When MoSTe (R3m) is calculated with GW (G₀W₀@PBEsol), the calculated E_gap is 0.6 eV.
As measured, CuO (C2/c) has a formation enthalpy of -37.2 kcal/mol, or -0.807 eV/atom (298 K). When CuO (F-43m) is calculated with MACE-MPA-0 (machine-learned potential), the ΔH_f is -0.6 eV atom⁻¹.
In the lab, unstrained TiO2 (rutile, P42/mnm) shows an electronic permittivity of 7.37 (weighted mean over directions) and a refractive index of 2.71 (pigment). We ran PBE+D3(BJ)-ATM on rutile TiO2 (P42/mnm) (-2.4% uniaxial strain along [001], other dimensions held) and found that its lowest zone-center optical phonon frequency (negative if imaginary) is 101.6 cm⁻¹, its mean electronic dielectric constant ε_∞ is 7.696 and its orientationally averaged refractive index in the long-wavelength limit is 2.774.
We ran vdW-DF2 on the gold gallium oxide AuGaO2 (P4/mmm) (remark: doubtful: it includes the strain energy of another functional's geometry) and found that its ΔH_f is -0.5 eV atom⁻¹.
We ran DFT (PBEsol) on NaKNb2O6 (R3) (remark: doubtful) and found that its hole eff. mass (directional harmonic avg.) is 1.645 m0.
When the zirconium vanadium ruthenium silicide Zr2VRu3Si3 (Amm2) (uniaxial strain ε = -1.5% along [100]) is calculated with DFT (PBEsol), the cell volume per atom is 15 Å^3/atom.
When PtNi7Ge7Si (Cm) (-0.8% biaxial strain in the (001) plane) is calculated with SevenNet-0 (machine-learned potential), the cell volume per atom is 14 Å^3/atom.
When the vanadium cobalt silicide VCoSi (Pnma) ((100) in-plane biaxial strain of -3%) is calculated with DFT (r2SCAN), the mean density of states in a window of roughly ±0.4 eV centred on E_F is 0.581 states/eV per atom.
We ran PET-OMAD-S (machine-learned potential) on Cu3Se2Te (P3m1) (+2% biaxial strain in the (0001) plane) and found that its strain energy E_s is 6.115 meV per atom and its average in-plane stress (tensile positive) is 2.378 GPa.
When a 2D slab of GeBi2Te4 (+1% equibiaxial in-plane strain) is calculated with MACE-MPA-0 (machine-learned potential) (remark: without LO-TO splitting), the highest Γ-point phonon frequency is 185 cm⁻¹.
Experiment gives unstrained OsSb2 (Pnnm) a volume of 21.24 Å³/atom (298 K, diffraction). We ran DFT (PBEsol) on the osmium antimonide OsSb2 (Pnnm) (uniaxial strain ε = -1% along [100]) and found that its cell volume per atom is 21 Å^3/atom.
We ran PBE+D3 on the barium oxide Ba2O3 (I41md) and found that its B_0 is 57 GPa.
Measurements on unstrained SiO2 (P3221) find a highest zone-centre phonon of 1157 cm⁻¹ (1.5 K, infrared reflectivity fit). We ran Vashishta (force field) on α-quartz SiO2 (P3121) ((0001) in-plane biaxial strain of -0.5%) (remark: without LO-TO splitting) and found that its highest Γ-point phonon frequency is 582 cm⁻¹.
We ran PET-MAD-S 1.6+D3(BJ) (machine-learned potential) on InGaSe2 (P3m1) (-1.5% uniaxial strain along [11-20]) and found that its cell volume per atom is 26 Å^3/atom.
When berlinite AlPO4 (P3221) is calculated with DFT (r2SCAN), the CBM effective mass is 0.51 m0.
We ran PET-OMAD-S (machine-learned potential) on Cs3Rb2Br2I3 (I4/mmm) (+2.4% [001] uniaxial strain, lateral dimensions fixed) and found that its strain energy E_s is 2.007 meV per atom and its tension-positive uniaxial stress is 0.506 GPa.
We ran hybrid DFT (HSE06) on V2S2SeTe (P3m1) (on the lattice of Mo2S2SeTe) and found that its magnetic moment per atom is 0.4 μB per atom.
We ran PET-OMat-S (machine-learned potential) on cubic CsGeBr3 and found that its cell volume per atom is 35 Å^3/atom.
When a 2D slab of strontium oxide SrO is calculated with DFT (PBEsol), the calculated E_gap is 2.1 eV.
We ran DFT (r2SCAN) on the silver copper germanide AgCu2Ge (Pm) (uniaxial strain ε = -4.5% along [010]) and found that its cell volume per atom is 14 Å^3/atom.
When a 2D slab of tin vanadium sulfide SnVS4 is calculated with hybrid DFT (HSE06), the magnetic moment per atom is 0.2 μB per atom.
We ran DFT-LDA on the calcium lanthanum hafnium oxide CaLa2HfO6 (P21/c) and found that its average nearest-neighbor distance at the 6-coordinate Ca site is 2.281 Å.
When NaCl-type LaS (P = 6 GPa) is calculated with DFT (PBEsol), the mean density of states in a window of roughly ±0.2 eV centred on E_F is 0.508 states/eV per atom and the Fermi velocity averaged over the Fermi surface is 7.648 10⁵ m/s.
When the hafnium tin oxide HfSnO4 (P-421m) is calculated with DFT (PBEsol) (remark: without LO-TO splitting), the highest Γ-point phonon frequency is 770 cm⁻¹.